tetragonal NaLaTi2O6 (P4/mmm)
functional: DFT (PBEsol)
calculated minimum direct energy gap: 2.157 eV

tetragonal TlGaF4 (I-4m2)
functional: r2SCAN meta-GGA
calculated minimum direct energy gap: 4.724 eV

rhombohedral Ru4GeSi3 (R3), uniaxial ε_[0001] = +1.5%, ε_⊥ = 0
functional: GW (G0W0 from PBE)
remark: doubtful: the step to a band edge, which was taken from another method's bands, may not hold here
calculated minimum direct energy gap: 0.361 eV

w-BN, +0.5% biaxial strain parallel to (10-10)
functional: GW (G0W0 from PBE)
calculated minimum direct energy gap: 10.16 eV
measured: BN (hexagonal layered, P63/mmc): smallest direct gap = 6.36 eV (film, 300 K, photocurrent excitation spectroscopy)

triclinic Ga3Al3AsP5 (P1), at p = 1.5 GPa
functional: GLLB-SC
calculated minimum direct energy gap: 2.665 eV

cubic diamond (C)
functional: HSE06 hybrid DFT
calculated minimum direct energy gap: 6.980 eV
measured: smallest direct gap = 7.3 eV (diamond, Γ25'v to Γ15c)

LiF, -0.5% biaxial strain parallel to (001)
functional: RPBE+D3
calculated minimum direct energy gap: 9.083 eV
measured: unstrained LiF (Fm-3m): band gap = 14.2 eV (single crystal, direct)

tetragonal WS3 (P4/ncc)
functional: HSE06 hybrid DFT
calculated minimum direct energy gap: 1.465 eV

tetragonal GeSi5N8 (I-4), +1.5% biaxial strain parallel to (100)
functional: DFT (PBEsol)
calculated minimum direct energy gap: 3.623 eV

rhombohedral Li2TaNbO6 (R3)
functional: PW91
calculated minimum direct energy gap: 3.576 eV

monoclinic In2Ga3AlN6 (Pm)
functional: WC
calculated minimum direct energy gap: 0.509 eV

laffittite (AgHgAsS3), +0.5% biaxial strain parallel to (001)
functional: HSE06@PBE
calculated minimum direct energy gap: 2.216 eV
measured: unstrained AgHgAsS3 (Cc): band gap = 1.9 eV (powder)